compound; symmetry; system; experimental value; theory; remark; result
hexagonal GaP; -; biaxial ε∥ = +1.5%, (0001) plane; unstrained GaP (F-43m): volume 20.24 Å³/atom (diffraction); PBE; -; mean atomic volume 21.4 Å3/atom
Na2Ba6BiSbO12; R-3; -; -; PBE; -; calculated lowest direct bandgap 2.083 eV
BeS2; Cccm; +1.5% biaxial strain in the (001) plane; -; PBEsol; -; "directionally averaged hole effective mass (harmonic mean) 0.251 mₑ; elastic strain energy 3.158 meV/atom; average in-plane stress (tensile positive) 1.629 GPa"
GaAlSeS; P3m1, trigonal; biaxial ε∥ = +2.4%, (0001) plane; -; PBE+D3(BJ); -; minimum optical phonon frequency ω_min at the Γ point (imaginary modes negative) 24.63 cm-1
Hf2Ti2CN3; R3m; -; -; TPSS; doubtful: it includes the strain energy of another functional's geometry; formation energy from the elements -1.63 eV/atom
CuO; P42/mmc, tetragonal; -; -; PBEsol; -; minimum optical phonon frequency ω_min at the Γ point (imaginary modes negative) 175.7 cm-1
HfZrAlN3; P3m1, trigonal; -; -; r2SCAN; -; average DOS within approximately ±0.2 eV of the Fermi level 0.147 states/eV per atom
IrRuCl6; -; freestanding sheet, uniaxial ε = -1% along the shortest lattice translation; -; PW91; -; total magnetic moment per atom 0.12 μ_B/atom
GaS; -; freestanding sheet; -; r2SCAN; -; ionization energy 6.52 eV
Li2GaAlO4; C2/m, monoclinic; biaxial ε∥ = -1%, (001) plane; -; PBE; -; "directionally averaged hole effective mass (harmonic mean) 1.157 mₑ; elastic strain energy 1.619 meV/atom; average in-plane stress (tensile positive) -2.680 GPa"
Ta2Si4C3Ge3; P3m1, trigonal; -; -; rev-vdW-DF2; -; formation energy from the elements 0.31 eV/atom
Pb2LaNbO6; Pmm2, orthorhombic; under uniaxial strain of -1% in the [001] direction; -; PBE0@PBE; -; calculated lowest direct bandgap 3.839 eV
InGaAsP; Pmc21, orthorhombic; -; -; HSE03; -; calculated energy band gap 0.95 eV
Cd4S2SeTe; P3m1, trigonal; P3m1 configuration, 40% heteroatomic pairs; -; PBEsol; -; mean atomic volume 27.6 Å3/atom
monoclinic ZnWO4; -; (001)-plane biaxial strain: +1%, cell clamped out of plane; -; PBE; -; "mean NN distance 1.896 Å; smallest first-neighbour distance of tungsten 1.815 Å; distance from W to its farthest first-shell neighbor 2.165 Å"
MgCdZn2O4; R3m, rhombohedral; -; -; SevenNet-0 (machine-learned potential); -; elastic stiffness constant C44 24.21 GPa
GeSi2O6; C2, monoclinic; -; -; PBE0@PBE; -; calculated energy band gap 7.27 eV
SiSn; P-6m2, hexagonal; -; -; PBEsol; -; mean atomic volume 26.9 Å3/atom
GaAl2Sb2As; Imm2, orthorhombic; (001)-plane biaxial strain: +1.5%, cell clamped out of plane; -; PBE; -; "elastic strain energy 4.218 meV/atom; average in-plane stress (tensile positive) 1.685 GPa"
Ca2ZrVS6; P-3m1, trigonal; -; -; PBE; -; "average DOS within approximately ±0.2 eV of the Fermi level 0.397 states/eV per atom; spin polarization P close to the Fermi level 54.94 %; highest spin magnetic moment among all atomic sites 0.624 μ_B"
ScInN2; R-3m; -2% biaxial strain in the (10-10) plane; -; PBE; -; mean atomic volume 11.9 Å3/atom
Sr2CoSn2O7; P-421m, tetragonal; -; -; PBE+U; -; total magnetic moment per atom 0.00 μ_B/atom
NaBiTi2O6; Cmm2; at 4 GPa; Bi0.5Na0.5TiO3 (rhombohedral perovskite, R3c) at ambient pressure: band gap 3.3 eV; HSEsol; -; calculated lowest direct bandgap 3.984 eV
K6CTe; P-6m2; on the lattice of K6CSe; -; r2SCAN; doubtful; average DOS within approximately ±0.2 eV of the Fermi level 0.326 states/eV per atom
Sc2O3; R3m, rhombohedral; -; -; PBE; doubtful: it includes the strain energy of another functional's geometry; energy per atom referenced to the Pna21 structure 52.44 meV/atom
Al4P3As; Pmm2, orthorhombic; -; -; PET-MAD-S 1.6 (machine-learned potential); -; formation energy from the elements -0.70 eV/atom
CdZnAl4O8; F-43m, cubic; under uniaxial strain of +3% in the [110] direction; -; PBE; -; calculated energy band gap 2.94 eV
Sc2TiBiO6; R3, rhombohedral; -; -; PBE; -; highest spin magnetic moment among all atomic sites 0.157 μ_B
TiVMoC2; R3m, rhombohedral; -; -; WC; -; calculated energy band gap 0.00 eV
YSc2BN4; I4/mmm, tetragonal; -; -; PET-OMAD-S (machine-learned potential); -; mean atomic volume 11.3 Å3/atom
InGaP2; P3m1, trigonal; biaxial ε∥ = +3%, (0001) plane; -; PBE; -; lattice strain Δd/d0 of the (0001) planes -1.211 %
CdCuSb; F-43m, cubic; -; -; PBE+D3; -; mean atomic volume 20.7 Å3/atom